Benchmark for willemite-type Zn2GeO4

### Static dielectric constant
| source | value | notes |
|---|---|---|
| DFT (PBEsol) | 8.634 | calculated |
| HSE06 hybrid DFT | 7.2 | calculated |
| r2SCAN+D3(BJ) | 7.96 | calculated |
| r2SCAN meta-GGA | 7.859 | calculated |
| expt. | 7.02 | polycrystal, infrared dispersion analysis |

### Lattice constant c
| source | value | notes |
|---|---|---|
| r2SCAN meta-GGA | 9.515 Å | calculated |
| PBE0 | 9.545 Å | calculated |
| vdW-DF3-opt2 | 9.571 Å | calculated |
| optB86b-vdW | 9.575 Å | calculated |
| HSE06 hybrid DFT | 9.552 Å | calculated |
| HSE06+D3 | 9.505 Å | calculated |
| r2SCAN+D4 | 9.497 Å | calculated |
| DFT (PBE) | 9.65 Å | calculated |
| revPBE | 9.729 Å | calculated |
| DFT (PBEsol) | 9.508 Å | calculated |
| rVV10 | 9.68 Å | calculated |
| DFT-LDA | 9.394 Å | calculated |
| B3LYP | 9.629 Å | calculated |
| rev-vdW-DF2 | 9.587 Å | calculated |
| expt. | 9.48 Å | - |
| expt. | 9.581 Å | diffraction |